In the lab, ZnSe (F-43m) shows a shear modulus of 28.9 GPa (polycrystal, ultrasonic pulse-echo overlap), a Young's modulus of 70 GPa (CVD material), a C11 of 81 GPa (cubic, 293 K), a C12 of 52.4 GPa (zinc blende), a C44 of 44.1 GPa (cubic ZnS structure) and a Poisson's ratio of 0.28 (polycrystal, CVD). PET-MAD-S 1.6 (machine-learned potential) predicts that zinc-blende ZnSe (space group F-43m) has a shear modulus (Hill average) of 30.27 GPa, a Young's modulus (Hill average) of 77.84 GPa, an elastic constant C11 of 86.45 GPa, an elastic constant C12 of 47.57 GPa, an elastic constant C44 of 40.74 GPa and a Poisson's ratio (Hill average) of 0.286.
PET-MAD-S 1.6 (machine-learned potential) predicts that hexagonal AgBiSr (space group P63mc) has a shear modulus (Hill average) of 22.67 GPa, a Young's modulus (Hill average) of 54.44 GPa, an elastic constant C11 of 91.83 GPa, an elastic constant C12 of 34.07 GPa, an elastic constant C13 of 13.69 GPa and an elastic constant C33 of 26.17 GPa.
When CdS (P63mc) is measured, the shear modulus is 15 GPa, the Young's modulus is 42 GPa (hexagonal, polycrystal, 293 K), the C11 is 90.7 GPa, the C12 is 53.2 GPa, the C13 is 45.67 GPa (wurtzite, single crystal, 300 K, adiabatic) and the C33 is 94.8 GPa (greenockite, single crystal, 298 K, constant electric field). DFT-PBEsol gives wurtzite CdS (space group P63mc) a shear modulus (Hill average) of 17.32 GPa, a Young's modulus (Hill average) of 47.52 GPa, an elastic constant C11 of 86.03 GPa, an elastic constant C12 of 52.71 GPa, an elastic constant C13 of 45.37 GPa and an elastic constant C33 of 95.80 GPa.
PET-OMAD-S (machine-learned potential) predicts that cubic AgAuTi6 (space group F4132) (2 + 2 superlattice) has a shear modulus (Hill average) of 66.51 GPa, a Young's modulus (Hill average) of 169.7 GPa, a Poisson's ratio (Hill average) of 0.276, a longitudinal speed of sound in a polycrystal of 5.310 km/s, a transverse speed of sound in a polycrystal of 2.954 km/s and an elastic Debye temperature of 387.7 K.